First-principles data

Q: What does LDA give for a two-dimensional crystal of VZrAs₂Cl₂?
A: The lattice constant a is 3.357 Å, the lattice constant b is 5.931 Å, the mean distance to the nearest neighbour is 2.455 Å and the height between the outermost atoms is 3.270 Å.

Task: estimate the PBEsol result for Nb₂TaK₃O₉ (Cm) (+2% (001) biaxial strain).
Answer: lattice constant a 5.762 Å, lattice constant b 17.27 Å, lattice constant c 3.943 Å, density 5.314 g/cm³, mean distance to the nearest neighbour 2.079 Å and shortest distance from O to its first shell of neighbours 1.881 Å

Q: What does PBEsol give for BaSrTi₂O₆ (BST50) (Amm2)?
A: The lattice constant a is 7.856 Å, the lattice constant b is 5.594 Å, the lattice constant c is 5.606 Å, the density is 5.617 g/cm³ and the mean distance to the nearest neighbour is 2.068 Å.

Q: What does PBEsol give for Ti5NiBSi2 (Amm2) (-1% biaxial strain in the (001) plane)?
A: The lattice constant a is 3.292 Å, the lattice constant b is 11.15 Å, the lattice constant c is 6.529 Å, the density is 5.057 g/cm³, the mean distance to the nearest neighbour is 2.365 Å and the shortest distance from B to its first shell of neighbours is 2.102 Å.

Q: What does PBE give for Fe₇Nb₆ μ phase (+2% (0001) biaxial strain)?
A: The lattice constant a is 4.964 Å, the lattice constant c is 26.20 Å, the density is 8.448 g/cm³, the mean distance to the nearest neighbour is 2.551 Å, the shortest distance from Fe to its first shell of neighbours is 2.430 Å and the longest distance from Fe to its first shell of neighbours is 2.945 Å.

Q: What does PBE give for PrNi2C2 (Fddd)?
A: The lattice constant a is 5.881 Å, the lattice constant b is 9.014 Å and the lattice constant c is 9.203 Å.

Q: What does PBEsol give for AuBiSSe (R3m)?
A: The lattice constant a is 4.073 Å, the lattice constant c is 18.51 Å, the density is 9.681 g/cm³ and the mean distance to the nearest neighbour is 2.749 Å.

Q: What does PBEsol give for YSc2InN4 (I-4m2)?
A: The lattice constant a is 4.628 Å, the lattice constant c is 9.241 Å, the density is 5.867 g/cm³, the mean distance to the nearest neighbour is 2.241 Å, the shortest distance from N to its first shell of neighbours is 2.199 Å and the longest distance from N to its first shell of neighbours is 2.421 Å.

Q: What does r2SCAN give for CdNb (Pmma) (-0.5% (001) biaxial strain)?
A: The lattice constant a is 4.830 Å, the lattice constant b is 2.870 Å, the lattice constant c is 5.467 Å, the density is 8.997 g/cm³, the mean distance to the nearest neighbour is 2.804 Å and the shortest distance from Cd to its first shell of neighbours is 2.851 Å.

Task: estimate the PBEsol result for RuCo2Cu (C2/m) (+2.4% uniaxial strain along [010]) (remark: not the ground state).
Answer: lattice constant a 8.321 Å, lattice constant b 2.590 Å, lattice constant c 4.334 Å, density 10.22 g/cm³, mean distance to the nearest neighbour 2.499 Å and shortest distance from Ru to its first shell of neighbours 2.501 Å

Experiment gives HfB2 (P6/mmm) a = 3.142, c = 3.476 Å (hexagonal) and a density of 11.19 g/cm³ (hexagonal, theoretical density).
Task: estimate the PBEsol result for AlB2-type hafnium diboride (P6/mmm).
Answer: lattice constant a 3.128 Å, lattice constant c 3.455 Å, density 11.35 g/cm³ and mean distance to the nearest neighbour 2.037 Å

Task: estimate the PBE+U result for CrTi₄Sr₅O₁₅ (Cmmm).
Answer: lattice constant a 5.573 Å, lattice constant b 27.85 Å and lattice constant c 3.920 Å

Q: What does PBE give for ordered Sc₀.₈Al₀.₂N (R3̄m)?
A: The lattice constant a is 3.137 Å, the lattice constant c is 38.26 Å, the density is 4.229 g/cm³, the mean distance to the nearest neighbour is 2.206 Å, the shortest distance from Al to its first shell of neighbours is 2.136 Å and the longest distance from Al to its first shell of neighbours is 2.136 Å.

Measurements on TaTe2 (C2/m) find a = 14.76, b = 3.63, c = 9.32 Å (X-ray diffraction at room temperature, on the paper's own axes). Measurements on unstrained TaTe2 (monoclinic, C2/m) find a density of 9.4 g/cm³ (298 K).
Q: What does PBE+D3(BJ) give for 1T'-tantalum ditelluride (C2/m) (uniaxially strained by -1.5% along [100])?
A: The lattice constant a is 14.28 Å, the lattice constant b is 3.622 Å, the lattice constant c is 9.256 Å, the density is 9.651 g/cm³, the mean distance to the nearest neighbour is 2.737 Å and the shortest distance from Ta to its first shell of neighbours is 2.670 Å.

Task: estimate the rev-vdW-DF2 result for Ge2Ga2O5 (P-3m1) (at 1 GPa).
Answer: lattice constant a 3.097 Å, lattice constant c 12.70 Å, density 5.741 g/cm³, mean distance to the nearest neighbour 2.128 Å, shortest distance from O to its first shell of neighbours 1.918 Å and longest distance from O to its first shell of neighbours 2.338 Å

Q: What does LDA give for Hf2ZrTiO8 (P-4m2) (+1.6% biaxial strain in the (001) plane)?
A: The lattice constant a is 3.968 Å, the lattice constant c is 10.03 Å, the density is 6.562 g/cm³, the mean distance to the nearest neighbour is 2.010 Å, the shortest distance from Zr to its first shell of neighbours is 2.051 Å and the strain normal to the (001) plane is -1.984 %.